At the r2SCAN, averaged at 300 K, over all directions level, ZnBeO2 (I-42d) shows an average hole effective mass of 1.96 mₑ. According to r2SCAN meta-GGA, a (211) slab of cubic MoO₃Sr (Pm3̄m) has an E_vac − EF of 3.69 eV. According to r2SCAN meta-GGA, H₆N₃Y (R3̄) has a G-modulus of 9 GPa and a Young modulus of 23 GPa. According to the study of doping limits (r2SCAN, against HSE06's band edges), SiTe₂ (I4̄3m) has an E_pin(p-type) − E_VBM of -0.07 eV, a depth of the n-type pinning level below the bottom of the conduction band of 0.27 eV and a larger of the doping-limit offsets EC − E_lim(n) and E_lim(p) − EV of 0.27 eV. According to HSE06 hybrid DFT, MoS₂Se₂W (P6̄m2) has a calculated VBM–CBM gap of 1.22 eV. In experiments on MoS2Se2W (alloy, P63/mmc), the optical gap is 1.74 eV (nanostructure, UV-Vis absorbance). According to r2SCAN+rVV10, In₂SSe₂ (I4₁md) has a crystallographic density Dx of 4.23 g/cm³, an energy above the convex hull of competing phases of 86 meV atom⁻¹ and a cohesive energy of 3.38 eV/atom. At the r2SCAN meta-GGA level, CaHf₃N₅Sc (C2/m) shows an energy above the convex hull of competing phases of 25 meV atom⁻¹ and a total DOS at the Fermi energy of 0.19 per eV per atom. At the r2SCAN meta-GGA level, Ba₃Ge₂Sr (P6̄2m) shows a G-modulus of 15 GPa and a Young modulus of 37 GPa. At the r2SCAN meta-GGA level, Sr3GeO5 (P4/ncc) shows a ΔHf of -2.79 eV/atom. At the r2SCAN+U level, Fe₂O₇Zn₄ (C2/m) shows a mean atomic volume of 16.3 Å³ per atom. At the r2SCAN meta-GGA level, CoSn₂Y₃Zr₃ (P6̄2m) shows a net magnetic moment μ of 0.43 μ_B/atom. At the r2SCAN meta-GGA level, CoPt₅ScSn (P4/mmm) shows a maximum local magnetic moment of 1.91 μ_B, a spontaneous magnetization of 0.00 T, an absolute spin polarisation at the Fermi level of 0.00 % and an energy of the lowest non-ferromagnetic order relative to the ferromagnetic state of -31.9 meV per magnetic atom.